How well do first-principles methods describe Ba2La(CO3)3F (P21/m)?

Volume
- calculated, r²SCAN: 13.65 Å³/atom
- experiment: 13.68 Å³/atom (diffraction)